At the r²SCAN level, Ge3 S6 Se2 Si1 [P1, triclinic] (remark: doubtful: it includes the strain energy of another functional's geometry) shows a ΔE<sub>f</sub> of -0.44 eV/atom.

According to HISS+SOC, chalcopyrite magnesium germanium phosphide (biaxial ε<sub>∥</sub> = +2%, (100) plane) has a lowest optical phonon frequency at Γ (imaginary shown as negative) of 123.7 1/cm.

According to HSE06, Ga1 Ir1 Rh1 Sc1 [F-43m, cubic] has a ΔE<sub>f</sub> of -1.13 eV/atom.

According to HSE06, RuIr5 [Cmmm] (+3% biaxial strain in the (001) plane) has a density of states within about 0.2 eV of the Fermi energy of 0.681 states/eV per atom, an energy difference ΔE with respect to the unstrained lattice of 52.08 meV atom⁻¹ and a mean in-plane stress σ<sub>∥</sub> (positive = tensile) of 19.02 GPa.

At the HSE06 level, Ca1 Fr2 Te2 [Ibam, orthorhombic] shows a calculated bandgap energy of 2.58 eV.

At the HSE06 level, Ti3V3Mo2WCo3 [Imm2] shows a ΔE<sub>f</sub> of -0.04 eV/atom.

At the PBEsol level, C1 Si1 Ti1 V1 [P-3m1, trigonal] shows a single-crystal elastic constant C33 of 358.7 GPa, a single-crystal elastic constant C44 of 181.2 GPa, an isotropic Poisson ratio (VRH) of 0.218, a longitudinal sound speed in the polycrystalline material of 8.800 km/s, a v<sub>t</sub> (polycrystal) of 5.282 km/s and a θ<sub>D</sub> from the mean sound velocity of 764.5 K.

At the PET-OMAD-S (machine-learned potential) level, L12 Pd<sub>3</sub>Sn [Pm-3m, cubic] (biaxial ε<sub>∥</sub> = +0.75%, (111) plane) shows a lowest optical phonon frequency at Γ (imaginary shown as negative) of 108.7 1/cm.

Measurements on GaAs (F-43m) find a band gap of 1.42 eV (zincblende, 297 K, earlier measurement quoted from literature). According to SG4, ZB gallium arsenide has a calculated E<sub>g</sub>^dir of 0.508 eV.

According to HSE06, C2 Cu1 Li1 V4 [P-6m2, hexagonal] (constrained to the V<sub>4</sub>AuCuC<sub>2</sub> lattice) has a calculated bandgap energy of 0.00 eV.

At the HSE06 level, N3 Nb2 V4 [C2, monoclinic] shows a calculated bandgap energy of 0.00 eV.

According to r2SCAN+D3(BJ)-ATM+SOC, In2 N6 Sc3 Y1 [P3m1, trigonal] (biaxial ε<sub>∥</sub> = +3%, (10-10) plane) has an energy difference ΔE with respect to the unstrained lattice of 27.24 meV atom⁻¹ and a mean in-plane stress σ<sub>∥</sub> (positive = tensile) of 11.24 GPa.

According to HISS+SOC, RbYIn2I6 [R3] has a calculated bandgap energy of 3.35 eV.

At the r²SCAN level, S1 Te1 Tl1 [P1, triclinic] (biaxial ε<sub>∥</sub> = +2.25%, (001) plane) shows a calculated E<sub>g</sub>^dir of 1.177 eV.

At the PBEsol+DMFT level, Ru3 Ta1 Ti2 [P4/mmm, tetragonal] shows a largest screened d-shell local moment in the paramagnetic phase of 0.075 Bohr magnetons, a maximum equal-time d-shell moment of 1.562 Bohr magnetons and a quasi-particle mass in units of the bare band mass of 1.135.

At the PBEsol level, Al3 Bi1 P1 Sb1 [P3m1, trigonal] shows a G<sub>VRH</sub> of 27.68 GPa, a polycrystalline Young's modulus (Hill) of 71.06 GPa, a single-crystal elastic constant C11 of 94.18 GPa, a single-crystal elastic constant C12 of 37.97 GPa, a single-crystal elastic constant C13 of 29.52 GPa and a single-crystal elastic constant C33 of 111.1 GPa.